Computed values

According to r2SCAN, Co$_{6}$MoTi [P-6m2] has an elastic constant C33 of 521.2 GPa, an elastic constant C44 of 122.5 GPa, a Poisson's ratio (Hill average) of 0.276, a longitudinal speed of sound in a polycrystal of 6.979 km/s, a transverse speed of sound in a polycrystal of 3.879 km/s and an elastic Debye temperature of 576.0 K.
According to r2SCAN, ordered TaAs$_{0.5}$P$_{0.5}$ [P-6m2] has an elastic constant C33 of 416.5 GPa, an elastic constant C44 of 194.6 GPa, a Drude plasma energy (mean over directions) of 2.015 eV, a Drude plasma energy (in the basal plane) of 1.734 eV, a Drude plasma energy (along c) of 2.484 eV and a resistivity times mean free path, ρλ (mean over directions) of 56.35 10⁻¹⁶ Ω m².
At the PBEsol level, wurtzite GaN [P63mc] (-0.75% biaxial strain in the (0001) plane) shows an elastic constant C33 of 399.4 GPa, an elastic constant C44 of 89.86 GPa, an energy relative to the unstrained cell of 2.202 meV/atom, a Poisson's ratio (Hill average) of 0.272, a longitudinal speed of sound in a polycrystal of 7.446 km/s and a transverse speed of sound in a polycrystal of 4.168 km/s. Experiment gives unstrained GaN (P63mc) a C44 of 105 GPa (single crystal, 300 K), a longitudinal speed of sound of 7.799 km/s (single crystal, average of measured single-crystal elastic constants) and a transverse speed of sound of 4.444 km/s (single crystal, average of measured single-crystal elastic constants). Experiment gives unstrained GaN (wurtzite, P63mc) a C33 of 398 GPa and a Poisson's ratio of 0.23.
At the PBEsol level, Al$_{2}$CaSe$_{4}$ [I-4] shows an elastic constant C33 of 26.16 GPa, an elastic constant C44 of 16.75 GPa, a Poisson's ratio (Hill average) of 0.271, a longitudinal speed of sound in a polycrystal of 3.597 km/s, a transverse speed of sound in a polycrystal of 2.015 km/s and an elastic Debye temperature of 227.5 K.
At the PBEsol level, MgCuO2 [P-4m2] shows an elastic constant C33 of 97.77 GPa, an elastic constant C44 of 33.22 GPa, a largest spin moment on one atom of 0.548 μB, a Poisson's ratio (Hill average) of 0.349, a longitudinal speed of sound in a polycrystal of 6.200 km/s and a transverse speed of sound in a polycrystal of 2.986 km/s.
According to PBEsol, ordered Hf$_{0.25}$Ti$_{0.75}$B$_{2}$ [P6/mmm] has an elastic constant C33 of 469.3 GPa, an elastic constant C44 of 269.5 GPa, a highest zone-centre vibration of the computed cell of 913.8 cm⁻¹, an energy of mixing from TiB2 and HfB2 in the P6/mmm structure of 20.50 meV/atom, a Poisson's ratio (Hill average) of 0.127 and a longitudinal speed of sound in a polycrystal of 9.749 km/s.
At the BLYP level, KLaO2 [R-3m] shows an elastic constant C33 of 93.19 GPa, an elastic constant C44 of 24.51 GPa, a Poisson's ratio (Hill average) of 0.256, a longitudinal speed of sound in a polycrystal of 5.100 km/s, a transverse speed of sound in a polycrystal of 2.920 km/s and an elastic Debye temperature of 358.3 K.
At the PBEsol level, ordered In$_{0.5}$Al$_{0.5}$N [R-3m] (on the lattice of ScAlN2) shows an elastic constant C33 of 554.6 GPa, an elastic constant C44 of 166.3 GPa, a Poisson's ratio (Hill average) of 0.254, a longitudinal speed of sound in a polycrystal of 8.381 km/s, a transverse speed of sound in a polycrystal of 4.813 km/s and an elastic Debye temperature of 744.8 K.